r²SCAN gives beta-Si3N4 (+1.12% shear strain between [0001] and [1-100]) (remark: without LO-TO splitting) a highest-frequency Γ mode without LO–TO splitting of 1069 cm^-1. In experiments on unstrained Si3N4 (P63/m), the highest zone-centre phonon is 1047 cm⁻¹ (Raman).
GGA-PBEsol gives BaSiF6 (R-3m) (remark: without LO-TO splitting) a highest-frequency Γ mode without LO–TO splitting of 699 cm^-1.
rev-vdW-DF2 gives SrHg2Ge2 (I4/mmm) (on the lattice of SrHg2In2) (remark: without LO-TO splitting) a highest-frequency Γ mode without LO–TO splitting of 104 cm^-1.
HSEsol gives omega-Nb (+3% uniaxial strain along [1-100]) (remark: without LO-TO splitting) a highest-frequency Γ mode without LO–TO splitting of 203 cm^-1.
r²SCAN predicts that HfCuSi2 (P4/nmm) (+2.4% biaxial strain in the (001) plane) (remark: without LO-TO splitting) has a highest-frequency Γ mode without LO–TO splitting of 345 cm^-1.
r2SCAN+D3(BJ) gives Ti2SSe2Te (P3m1) (remark: without LO-TO splitting) a highest-frequency Γ mode without LO–TO splitting of 349 cm^-1.
GGA-PBEsol gives MgBe2ZnSe4 (P-42m) (remark: without LO-TO splitting) a highest-frequency Γ mode without LO–TO splitting of 510 cm^-1.
HSEsol gives WAl (P4/mmm) (remark: without LO-TO splitting) a highest-frequency Γ mode without LO–TO splitting of 348 cm^-1.
r²SCAN predicts that Ag2B (P63/mmc) (remark: without LO-TO splitting) has a highest-frequency Γ mode without LO–TO splitting of 417 cm^-1.
PET-OMAD-S (machine-learned potential) predicts that Au2Al (C2/m) (remark: without LO-TO splitting) has a highest-frequency Γ mode without LO–TO splitting of 297 cm^-1.
r²SCAN gives Sc6Sn2N (Fm-3m) (remark: without LO-TO splitting) a highest-frequency Γ mode without LO–TO splitting of 450 cm^-1.
SevenNet-l3i5 (machine-learned potential) predicts that BaSi2 (P4332) (remark: without LO-TO splitting) has a highest-frequency Γ mode without LO–TO splitting of 231 cm^-1. When BaSi2 (orthorhombic, Pnma) is measured, the highest zone-centre phonon is 486 cm⁻¹ (film, Raman microscopy).
PET-OMAD-S (machine-learned potential) gives CdHg3S2Te2 (Amm2) (remark: without LO-TO splitting) a highest-frequency Γ mode without LO–TO splitting of 243 cm^-1.
GGA-PBEsol predicts that Pt5Ag3 (Cmmm) (remark: without LO-TO splitting) has a highest-frequency Γ mode without LO–TO splitting of 206 cm^-1.
PET-OMAD-S (machine-learned potential) gives SrGaSb (P3m1) (remark: without LO-TO splitting) a highest-frequency Γ mode without LO–TO splitting of 174 cm^-1.
GGA-PBEsol gives Nb3TiC4 (Cmmm) (remark: without LO-TO splitting) a highest-frequency Γ mode without LO–TO splitting of 705 cm^-1.
SevenNet-0 (machine-learned potential) gives VPd3 (Pm-3m) (+2.4% biaxial strain in the (111) plane, other dimensions held) (remark: not the ground state; without LO-TO splitting) a highest-frequency Γ mode without LO–TO splitting of 164 cm^-1.
PET-OMat-S (machine-learned potential) gives AgNiP (F-43m) (remark: without LO-TO splitting) a highest-frequency Γ mode without LO–TO splitting of 261 cm^-1.
r²SCAN gives MoCo8 (I4/mmm) (remark: without LO-TO splitting) a highest-frequency Γ mode without LO–TO splitting of 274 cm^-1.
GFN1-xTB (tight binding) gives Al4P2AsSb (P3m1) (remark: without LO-TO splitting) a highest-frequency Γ mode without LO–TO splitting of 416 cm^-1.
N12 predicts that AuAlS2 (P2/c) (remark: without LO-TO splitting) has a highest-frequency Γ mode without LO–TO splitting of 442 cm^-1.
GGA-PBEsol predicts that HfAu4 (I4/m) (+0.5% uniaxial strain along [001]) (remark: without LO-TO splitting) has a highest-frequency Γ mode without LO–TO splitting of 142 cm^-1.
r²SCAN predicts that AuAg2In (P4/mmm) (remark: without LO-TO splitting) has a highest-frequency Γ mode without LO–TO splitting of 145 cm^-1.
HSE06 gives fluorite-type SrBr2 (remark: without LO-TO splitting) a highest-frequency Γ mode without LO–TO splitting of 110 cm^-1.
GGA-PBEsol predicts that MgZn4Se5 (I-4) (remark: without LO-TO splitting) has a highest-frequency Γ mode without LO–TO splitting of 285 cm^-1.
GGA-PBEsol predicts that Na2AsPS4 (P1) (-1% uniaxial strain along [001]) (remark: without LO-TO splitting) has a highest-frequency Γ mode without LO–TO splitting of 502 cm^-1.
GGA-PBEsol gives TaTiSi2C4 (P3m1) (remark: without LO-TO splitting) a highest-frequency Γ mode without LO–TO splitting of 822 cm^-1.
GGA-PBEsol predicts that K2RuO2Cl4 (I4/mmm) (remark: without LO-TO splitting) has a highest-frequency Γ mode without LO–TO splitting of 894 cm^-1.
PET-OMAD-S (machine-learned potential) predicts that Cu2Al2SeS3 (C2) (-1% uniaxial strain along [010]) (remark: without LO-TO splitting) has a highest-frequency Γ mode without LO–TO splitting of 428 cm^-1.
HSE06 predicts that LaIr2Ga2 (I4/mmm) (remark: without LO-TO splitting) has a highest-frequency Γ mode without LO–TO splitting of 254 cm^-1.
GGA-PBEsol gives AgY2Sc (P4/mmm) (remark: without LO-TO splitting) a highest-frequency Γ mode without LO–TO splitting of 178 cm^-1.
r²SCAN predicts that ZnPbSn2P3Sb (P1) (-1% biaxial strain in the (100) plane) (remark: without LO-TO splitting) has a highest-frequency Γ mode without LO–TO splitting of 338 cm^-1.